First-principles data

tetragonal Ru$_{2}$Si$_{3}$, (001) in-plane biaxial strain of +1.5%, no out-of-plane cell relaxation; PBEsol; m$_{e}$* 1.53 m_e [experiment: unstrained Ru2Si3 (orthorhombic, Pbcn): electron mass = 3.9 m_e (Hall mobility and Seebeck)]
hexagonal magnesium zinc oxide Mg$_{2}$ZnO$_{3}$ (P$\bar{6}$m2, #187), under biaxial strain of -0.5% in the (0001) plane; mBJ; m$_{e}$* 0.44 m_e
Cu3Au-type PtNi$_{3}$; PBEsol; Debye temperature from elastic wave velocities 412.0 K
Sn3Si5 (Pmm2); B3LYP; calculated E$_{g}$ (direct) 0.974 eV
hexagonal manganese selenide MnSe (P6$_{3}$/mmc, #194), under biaxial strain of +1.2% in the (11$\bar{2}$0) plane; PBEsol (remark: not the ground state); strain perpendicular to the (11$\bar{2}$0) plane -0.690 %
GeO2 (C2/c); PW91; calculated band gap 3.25 eV [experiment: GeO2 (rutile, P42/mnm): band gap = 4.6 eV]
cubic copper oxide Cu$_{2}$O (Pn$\bar{3}$m, #224), external pressure of 2 GPa; r²SCAN; volume 12.7 Å3/atom [experiment: Cu2O (Pn-3m) at ambient pressure: volume = 12.97 Å³/atom (diffraction)]
orthorhombic strontium hafnium zirconium oxide Sr$_{2}$HfZrO$_{6}$ (Pmm2, #25), external pressure of 12 GPa; optB88-vdW (remark: doubtful); hole effective mass m$_{h}$* harmonically averaged over directions 1.202 m_e
8H-SiC (P6$_{3}$mc, #186); PBE; calculated E$_{g}$ (direct) 2.860 eV [experiment: SiC (3C, F-43m): smallest direct gap = 6.0 eV (298 K)]
WSSe, sheet, both in-plane lattice constants changed by +0.8%; SevenNet-l3i5 (machine-learned potential); strain energy per atom 1.900 meV atom⁻¹; mean normal membrane stress (tension positive) 1.222 N/m
rhombohedral LiAsF$_{6}$ (R$\bar{3}$, #148); PBE; volume 12.8 Å3/atom
CuPt-ordered Ga2PAs (R3m), +2.25% biaxial strain in the (0001) plane, other dimensions held; GFN1-xTB (tight binding); strain energy per atom 10.35 meV atom⁻¹; average in-plane stress (tensile positive) 3.042 GPa
YScAlN3 (P3m1); r²SCAN; hole effective mass m$_{h}$* harmonically averaged over directions 0.441 m_e
tetragonal Li$_{4}$NH (I4$_{1}$/a, #88), under biaxial strain of -2% in the (100) plane; PBEsol; softest optical mode frequency at q = 0 (negative if unstable) 162.8 1/cm; mean high-frequency relative permittivity 5.375; directionally averaged long-wavelength refractive index 2.318
rhombohedral B$_{5}$NP$_{4}$ (R3m, #160); PBE (remark: doubtful); m$_{e}$* 0.35 m_e
rhombohedral Mo$_{2}$As$_{2}$O (R$\bar{3}$m, #166), uniaxially strained by -1.5% along [0001]; PBEsol; average DOS within approximately ±0.2 eV of the Fermi level 0.691 states/eV per atom; strain energy per atom 2.745 meV atom⁻¹; tension-positive uniaxial stress -3.012 GPa
hexagonal tantalum lead selenide TaPbSe$_{2}$ (P$\bar{6}$m2, #187); PBE; average DOS within approximately ±0.2 eV of the Fermi level 0.414 states/eV per atom; mean carrier speed at the Fermi energy 5.077 10⁵ m/s
wurtzite InAs (P63mc); GFN1-xTB (tight binding); elastic stiffness c44 11.42 GPa; Hill-averaged Poisson ratio 0.372; H$_{V}$ (empirical estimate) 2.233 GPa; longitudinal sound speed in the polycrystalline material 3.601 km s⁻¹; shear sound speed (polycrystalline) 1.624 km s⁻¹; Debye temperature from elastic wave velocities 179.4 K [experiment: InAs (F-43m): Poisson's ratio = 0.3, Vickers hardness = 3 GPa, longitudinal speed of sound = 4.2 km/s, transverse speed of sound = 2.35 km/s, Debye temperature = 249 K (bulk value)]
monoclinic iron cobalt nickel boride FeCo$_{2}$NiB$_{4}$ (Pm, #6), under biaxial strain of -4.5% in the (100) plane; PBE; volume 7.5 Å3/atom
lead bismuth telluride PbBi$_{2}$Te$_{4}$, sheet; r²SCAN; E$_{vac}$ − E$_{VBM}$ 5.66 eV
CuAu-ordered Ga$_{2}$AsSb (P$\bar{4}$m2, #115); HSE06; calculated band gap 0.47 eV [experiment: GaAs0.5Sb0.5 (alloy, F-43m): band gap = 0.81 eV]
trigonal gallium aluminum nitride GaAlN$_{2}$ (P3m1, #156); PBE; elastic stiffness c33 368.8 GPa; elastic stiffness c44 96.93 GPa; Hill-averaged Poisson ratio 0.246; H$_{V}$ (empirical estimate) 16.93 GPa; longitudinal sound speed in the polycrystalline material 8.486 km s⁻¹; shear sound speed (polycrystalline) 4.925 km s⁻¹
Pt3SSe4Te, 2D sheet, uniaxial strain of -0.8% parallel to the shortest primitive vector; PBEsol; calculated band gap 0.99 eV
rhombohedral calcium bismuth tin oxide CaBi$_{2}$SnO$_{6}$ (R$\bar{3}$, #148), under biaxial strain of +1.5% in the (0001) plane; AM05; calculated E$_{g}$ (direct) 2.937 eV